DFT results

crystal; space group; theory; result; experimental value
NaLi3Zn2Ge2Se8; P1; GGA-PBEsol; "ρ_calc 4.117 g/cm³; mean nearest-neighbour distance 2.430 Å; cell length a 6.574 Å; lattice constant b 6.827 Å; unit cell dimension c 8.551 Å; avg. distance from Li to its 4 NNs 2.557 Å"; -
AlLaO3; No. 74; r²SCAN+rVV10; cell volume per atom 11 Å3/atom; AlLaO3 (Pm-3m): volume 11.08 Å³/atom (diffraction)